DFT results

LDA run on rhombohedral BaTiO3 (R3m) finished: average electronic part of the relative permittivity = 6.271, long-wavelength index of refraction (isotropic average) = 2.504 [expt.: BaTiO3 (P4mm): electronic permittivity 5.76 (approximate, square of visible refractive index 2.4); BaTiO3 (phase not stated): refractive index 2.4 (single crystal, at 589 nm, described as isotropic)]
PBE run on Ge₄SiC₃ (P3m1) finished: volume per atom = 15.8 Å³ per atom
PBEsol run on In2Ga5AlN8 (Cm), +4.5% biaxial strain in the (100) plane finished: calculated direct band gap = 0.948 eV
PBE run on CoNi2Cu (C2/m) finished: DOS within ~0.2 eV of E_F = 1.026 states/eV per atom, mean carrier speed at the Fermi energy = 2.684 10⁵ m/s, degree of spin polarisation around E_F = -66.63 %, maximum site-projected spin moment = 1.704 Bohr magnetons
PBE run on VCrP8 (C2) (remark: doubtful: it includes the strain energy of another functional's geometry) finished: formation energy from the elements = -0.34 eV per atom
PBE run on Sr₂TiSnO₆ (I4/m), uniaxially strained by +1% along [001] finished: calculated electronic band gap = 2.78 eV
WC run on Na₃AlCSe (Ima2), under biaxial strain of +2% in the (001) plane finished: directionally averaged hole effective mass (harmonic mean) = 1.702 m₀
PET-OMat-S (machine-learned potential) run on NbV₂In (Ama2), under biaxial strain of -0.75% in the (001) plane finished: volume per atom = 16.6 Å³ per atom
PET-OMat-S (machine-learned potential) run on ordered Ta₀.₅Nb₀.₅Ru₃ (P4/mmm), biaxially strained by +1.5% in the (100) plane, cell otherwise fixed finished: E_strained − E_unstrained = 10.63 meV/atom, ⟨σ_∥⟩ (tension positive) = 7.422 GPa
PBE+D3(BJ) run on Ti₂Sn₂S₅Te₃ (Pm), under biaxial strain of +2.4% in the (001) plane finished: calculated electronic band gap = 0.00 eV
r2SCAN run on wurtzite magnesium telluride finished: volume per atom = 33.8 Å³ per atom [expt.: volume 32.42 Å³/atom (diffraction)]
rev-vdW-DF2 run on W₂Nb₂SeTe₇ (Pm) finished: ⟨d_NN⟩ (Nb site, 8-fold coordination) = 2.824 Å